According to r2SCAN, the (001) surface of Zr3AlO (Cmcm) has a specific surface energy of 1.91 J/m2.
According to r2SCAN, Reuss's bound at 300 K, BiPdCa (Pnma) has a Reuss bulk modulus K_R at room temperature (r2SCAN) of 59.3 GPa.
At the r2SCAN level, Ga3Co2Mn (P4/mmm) shows a magnetic moment enhancement for a volume increase of 1% of 2.84 %.
According to derived from G0W0 from HSE06, Ga2HgSe3 (Pmma) (start: HSE06) has a G0W0 correction to the HSE06 band gap of 0.32 eV.
According to HSE06, MgMnTi2O6 (R3) has a computed smallest valence-to-conduction band separation at the same k-point of 3.67 eV, a crystallographic density D_x of 4.29 g cm⁻³ and an energy above the convex hull of competing phases of 4 meV atom⁻¹.
According to r2SCAN+U, FeTiO3 (iron(II) titanate) (Cc) has a volume per atom of 10.5 Å³/atom. Experimentally, FeTiO3 (R-3) has a volume of 10.53 Å³/atom (diffraction).
According to r2SCAN, Mn2Hf (P63/mmc) has a K_0 of 93 GPa.
According to r2SCAN, MgSnN2 (magnesium tin nitride) (I-42d) has a magnetization M of 0.00 μ_B/atom.
According to r2SCAN, chalcopyrite TlCuS2 (I-42d) has a crystallographic density D_x of 6.19 g cm⁻³, an energy above the convex hull of competing phases of 1 meV atom⁻¹, an E_coh per atom of 3.29 eV atom⁻¹ and a DOS at E_F of 0.02 per eV per atom. In the lab, it shows a density of 6.32 g/cm³ (chalcopyrite).
According to r2SCANh, Ca5Si2N6 (C2/c) has a formation energy of -1.35 eV atom⁻¹.
At the r2SCAN level, the (100) surface of chalcopyrite magnesium germanium arsenide shows a specific surface energy of 0.79 J/m2.
At the HSE06+D3 level, C18H5BO2NSClF10 (P-1) shows a volume per atom of 12.3 Å³/atom.
At the PBEsol+DMFT at 600 K with a fixed double counting, paramagnetic level, ZnIr4Sc3 (Im-3m) (double counting: fixed, bands: pbesol, kelvin: 600) shows a paramagnetic DMFT band gap of 0.0 eV, an effective mass enhancement from dynamical mean-field theory of 1.04, a Sommerfeld coefficient γ per formula unit from DMFT of 5.8 mJ/(mol K²), a maximum single-axis long-lived local moment of the paramagnetic phase from DMFT of 0.00 Bohr magnetons and a largest instantaneous local magnetic moment along one axis from DMFT of 1.24 Bohr magnetons.
At the r2SCAN level, CaBa2SeO6 (Fm-3m) shows a magnetization M of 0.00 μ_B/atom.
According to r2SCAN, Fe4MnVSi2 (R-3m) has a shear elastic modulus of 140 GPa and an E-modulus of 351 GPa.
At the AFQMC on cohesion (against r2SCAN+rVV10) level, SbSiSe (C2/m) shows an auxiliary-field quantum Monte Carlo correction to the cohesive energy of -0.01 eV atom⁻¹.
According to G0W0 from r2SCAN, before the exciton, InRbTe2 (I4/mcm) has a one-shot GW bandgap before subtracting the exciton binding energy of 2.35 eV.
At the r2SCAN level, Be3N2 (P63/mmc) shows a formation energy of -1.19 eV atom⁻¹. Measurements on it find a formation enthalpy of -136.5 kcal/mol, or -1.184 eV/atom (β, hexagonal, 298 K).
At the derived from the RPA on the volume (on r2SCAN's orbitals) level, Cu3Au-type Ni3Mn shows a density (RPA) of 8.33 g cm⁻³.
According to r2SCAN, the (001) surface of Fe4Ni5Zn (Pmmm) has an E_vac − E_F of 4.53 eV.
At the r2SCAN level, MgBaH4 (Cmcm) shows a formation energy of -0.51 eV atom⁻¹.
According to HSE06, V2In2O7 (C2/m) has a computed smallest valence-to-conduction band separation at the same k-point of 2.52 eV, a crystallographic density D_x of 5.05 g cm⁻³ and an energy above the convex hull of competing phases of 17 meV atom⁻¹.
According to r2SCAN, the (10-1) surface of Ni7Hf3 (P-1) (nonmagnetic calculation) has a specific surface energy of 2.40 J/m2.
According to r2SCAN, FeCoB2 (Pmn21) has a crystallographic density D_x of 7.23 g cm⁻³, an energy above the convex hull of competing phases of 34 meV atom⁻¹, an E_coh per atom of 5.69 eV atom⁻¹ and a DOS at E_F of 0.45 per eV per atom.
At the phonons alone in r2SCAN, at 300 K level, CuCa2Ge2 (C2/m) shows an electron mean free path λ at room temperature (r2SCAN) of 8.6 nm.
At the r2SCAN level, CoSrN (P42/mmc) shows an altermagnetic (AM) stabilisation energy ΔE = min(E_non-AM) − min(E_AM) of -362.4 meV per magnetic atom.
According to r2SCAN, Pd3Ba2Si5 (Ibam) has a magnetization M of 0.00 μ_B/atom.
According to r2SCAN, CrCuSr2O3S (P4/nmm) has a crystallographic density D_x of 5.27 g cm⁻³, an energy above the convex hull of competing phases of 25 meV atom⁻¹ and an E_coh per atom of 5.10 eV atom⁻¹.
According to r2SCAN, TlMg3Y4 (R-3m) has a volume per atom of 27.3 Å³/atom.
At the r2SCAN level, ZnHfO3 (R-3c) shows a shear elastic modulus of 90 GPa and an E-modulus of 234 GPa.
At the derived from r2SCAN and from AFQMC on cohesion (with the RPA's size correction) level, ZnBeSi2P4 (I-42m) shows a volume-normalised AFQMC cohesive energy of 0.2244 eV/Å³.
At the r2SCAN level, TiHfBa2O6 (P4mm) shows a shear elastic modulus of 101 GPa and an E-modulus of 249 GPa.